crystal, space group, case, method, remark, result, experiment
NaBrO₃, P2₁3, -, r2SCAN+D4, -, calculated band gap 5.17 eV, "optical gap 4.85 eV (single crystal, fundamental absorption, indirect transitions, optical absorption)"
B1 NaF, -, -, revPBE+D3, -, formation energy -2.79 eV/atom, formation enthalpy -576.6 kJ/mol (villiaumite)
CrB-type NbB, -, -, r2SCAN+D3, -, longitudinal speed of sound 8.64 km/s; transverse speed of sound 5.34 km/s; Debye temperature 780 K, "Debye temperature 566 K (calorimetric, traces of Nb3B2, low-temperature specific heat)"
AlO(OH), Pmn2₁, -, revPBE+D3, -, lattice constant a 2.842 Å; lattice constant b 4.226 Å; lattice constant c 4.727 Å, "a = 2.832, b = 4.224, c = 4.713 Å (diffraction, on the paper's own axes)"
AuIn2, Fm-3m, -, revPBE+D3, -, volume 23.4 Å³/atom, volume 22.91 Å³/atom (diffraction)
chalcopyrite CdSiAs2, I-42d, on the r2SCAN structure, "G₀W₀@r2SCAN, plus r2SCAN's shift by spin-orbit coupling", -, calculated band gap 1.45 eV, "band gap 1.6 eV (chalcopyrite, 298 K)"
Cr₅Ge₃, I4/mcm, -, revPBE+D3, -, spin moment of Cr 0.76 μB, -
alpha-Na₂IrO₃, -, -, optB86b-vdW, -, spin moment of Ir 0.45 μB, "ordered moment 0.22 μB (for Ir, zigzag order, neutron diffraction)"
γ-AgI, -, -, revPBE, -, formation energy -0.29 eV/atom, "formation enthalpy -14.91 kcal/mol, or -0.3233 eV/atom (zinc blende (γ))"
Fe₂Ge₃, P-4c2, -, optB88-vdW, -, volume 13.8 Å³/atom, -
Ba₂BiInSe₅, Cmc2₁, -, r2SCAN0, -, volume 30.8 Å³/atom, "volume 30.29 Å³/atom (293 K, diffraction)"
zinc-blende CdTe, -, -, r²SCAN, -, lattice constant a 6.554 Å, a = 6.483 Å (300 K)
SrIn₂As₂, P6₃/mmc, -, HSE06, -, bulk modulus 50 GPa, -
CrB-type NiB, -, -, r2SCAN0, -, lattice constant a 2.855 Å; lattice constant b 7.292 Å; lattice constant c 2.963 Å, "a = 2.925, b = 7.396, c = 2.966 Å (diffraction, on the paper's own axes)"
orthorhombic CuGeO₃, -, -, HSE06+D3, "of the electrons alone, at long wavelengths", refractive index 1.85; birefringence 0.152, -
FeSi-type OsSi, P213, on the r2SCAN structure, G₀W₀@r2SCAN, -, calculated least direct gap 0.99 eV, band gap 0.34 eV (cubic)
orthorhombic Ba2SiO4, Pnma, -, revPBE, -, volume 16.9 Å³/atom, volume 15.84 Å³/atom (diffraction)
CuV2S4, Fd-3m, -, HSEsol, -, calculated band gap 0.00 eV, "band gap 0 eV (spinel, a metal, no gap)"
B2 CsI, -, -, r2SCAN+D4, -, highest phonon at Γ with LO-TO splitting 88.1 cm⁻¹; LO phonon at Γ 88.1 cm⁻¹, "zone-centre LO phonon 85 cm⁻¹ (CsCl type, infrared reflectivity oscillator fit)"
Fe3Al2Si3O12, Ia-3d, -, r2SCAN0, -, net magnetic moment 0.20 μB/atom, -
LuCoC₂, Amm2, -, LAK, -, lattice constant a 3.400 Å; lattice constant b 4.498 Å; lattice constant c 6.087 Å, "a = 3.423, b = 4.489, c = 5.992 Å (orthorhombic CeNiC2-type, 298 K, Amm2 setting, single crystal XRD, on the paper's own axes)"
Gd₃Ga₅O₁₂ garnet, -, -, HSE06, -, bulk modulus 171 GPa, "bulk modulus 171.9 GPa (garnet, single crystal, 298 K, Hill average of single-crystal constants, adiabatic, ultrasonic pulse)"
spinel CoCr2O4, Fd-3m, -, AM05, -, volume 9.9 Å³/atom, volume 10.34 Å³/atom (diffraction)
L12 ScAl₃, -, -, vdW-DF3-opt2, -, isotropic shear modulus 71.2 GPa; isotropic Young's modulus 169 GPa; isotropic Poisson's ratio 0.184; elastic constant C11 185 GPa; elastic constant C12 40.9 GPa; elastic constant C13 40.9 GPa, "shear modulus 68 GPa (L1_2, 298 K), Young's modulus 164.2 GPa (polycrystal, ultrasonic pulse echo), Poisson's ratio 0.201"